Calculated properties

At the LDA level, orthorhombic ordered GeS$_{0.5}$Se$_{0.5}$ (No. 31) (-1.2% biaxial strain in the (010) plane) shows a volume of 19.8 Å³ per atom. At the PET-OMat-S (machine-learned potential) level, cubic perovskite SrNbO3 (Pm-3m) (+1.5% biaxial strain in the (110) plane) shows a volume of 13.9 Å³ per atom. In the lab, unstrained SrNbO3 (Pnma) shows a volume of 13.07 Å³/atom (diffraction). According to PBE, tetragonal Zn$_4$SSe$_2$Te (No. 82) (+0.75% uniaxial strain along [100]) has a volume of 24.1 Å³ per atom. According to PBE+D3, inverse perovskite Ca$_3$PbO (remark: doubtful) has a volume of 22.6 Å³ per atom. Measurements on it find a volume of 22.77 Å³/atom (diffraction). At the PET-OMat-S (machine-learned potential) level, tetragonal GeSb$_2$Te$_4$ (No. 119) shows a volume of 32.4 Å³ per atom. According to SevenNet-l3i5 (machine-learned potential), NiCO3 (R-3c) has a volume of 9.3 Å³ per atom. When it is measured, the volume is 8.98 Å³/atom (diffraction). According to PBE, Hf2ZrSnO8 (Pmm2) has a volume of 11.5 Å³ per atom. According to r²SCAN, Cd2AsH (P4/mmm) has a volume of 18.3 Å³ per atom. At the MACE-MPA-0 (machine-learned potential) level, TaNb2P3 (Immm) shows a volume of 15.1 Å³ per atom. According to PBEsol, hexagonal Cu$_4$MgSn (No. 187) (at 10 GPa) has a volume of 13.2 Å³ per atom. According to PBEsol, rhombohedral MnZnTe$_2$ (No. 166) has a volume of 22.1 Å³ per atom. According to PBEsol, Au5Ga (R32) (-1% biaxial strain in the (11-20) plane) has a volume of 16.8 Å³ per atom. At the PET-OMAD-S (machine-learned potential) level, monoclinic WMoGe$_2$Si$_2$ (No. 12) shows a volume of 14.1 Å³ per atom. At the TPSS level, cubic NiSi$_2$ (No. 225) (-2.4% uniaxial strain along [001]) shows a volume of 13.0 Å³ per atom. Experiment gives unstrained NiSi2 (Fm-3m) a volume of 13.17 Å³/atom (diffraction). According to LDA, cubic BaTiO$_3$ (+1% uniaxial strain along [001]) has a volume of 12.4 Å³ per atom. When unstrained BaTiO3 (Pm-3m) is measured, the volume is 12.87 Å³/atom (diffraction). According to rev-vdW-DF2, hcp Zn (P63/mmc) has a volume of 14.8 Å³ per atom. Measurements on it find a volume of 15.21 Å³/atom (diffraction). At the PBE level, monoclinic HfPtPd$_2$Ge$_2$ (No. 10) shows a volume of 16.6 Å³ per atom. According to PBE, PdAu3Sn2 (C2/m) (+0.75% biaxial strain in the (001) plane) has a volume of 21.1 Å³ per atom. At the PET-OMAD-S+D3(BJ) (machine-learned potential) level, trigonal Sn$_3$S$_5$Se (No. 156) (-2.25% biaxial strain in the (0001) plane) shows a volume of 21.0 Å³ per atom. At the r²SCAN level, perovskite CdSnO$_3$ (+0.75% uniaxial strain along [010]) shows a volume of 12.3 Å³ per atom. According to r²SCAN, spinel Sn3N4 (Fd-3m) has a volume of 13.2 Å³ per atom. At the rigid-ion Morse (force field) level, orthorhombic TiSiO$_4$ (No. 69) shows a volume of 20.8 Å³ per atom. At the rev-vdW-DF2 level, hexagonal GaN (No. 194) shows a volume of 15.8 Å³ per atom. Experimentally, GaN (P63mc) has a volume of 11.52 Å³/atom (diffraction). At the SevenNet-0 (machine-learned potential) level, tetragonal Pb$_2$MgF$_6$ (No. 139) shows a volume of 14.2 Å³ per atom. At the PBEsol level, hexagonal Mo (No. 194) shows a volume of 15.6 Å³ per atom. As measured, Mo (Im-3m) has a volume of 15.57 Å³/atom (diffraction). At the PBE+D3(BJ) level, rhombohedral InBN$_2$ (No. 146) (at 2.5 GPa) shows a volume of 12.0 Å³ per atom. According to r²SCAN, Y2Mg3Cd5 (Amm2) has a volume of 24.2 Å³ per atom. According to PET-OMAD-S (machine-learned potential), orthorhombic CuGaSTe (No. 24) (-2.4% biaxial strain in the (010) plane) has a volume of 21.9 Å³ per atom. At the PET-MAD-S 1.6 (machine-learned potential) level, MgZn2-type ZrOs$_2$ (-1.2% biaxial strain in the (0001) plane) shows a volume of 16.5 Å³ per atom. When unstrained ZrOs2 (P63/mmc) is measured, the volume is 16.57 Å³/atom (diffraction). At the PBEsol level, monoclinic FeZn$_{13}$ (No. 12) (+0.5% biaxial strain in the (001) plane) shows a volume of 13.8 Å³ per atom. When unstrained FeZn13 (C2/m) is measured, the volume is 14.66 Å³/atom (293 K, diffraction). At the PET-OMat-S (machine-learned potential) level, cubic ZrN (No. 216) shows a volume of 15.4 Å³ per atom. As measured, ZrN (Fm-3m) has a volume of 11.99 Å³/atom (diffraction). At the LAK level, alpha-quartz GeO$_2$ (No. 154) (+2% biaxial strain in the (0001) plane) shows a volume of 14.3 Å³ per atom. When unstrained GeO2 (P3121) is measured, the volume is 13.54 Å³/atom (298 K, diffraction).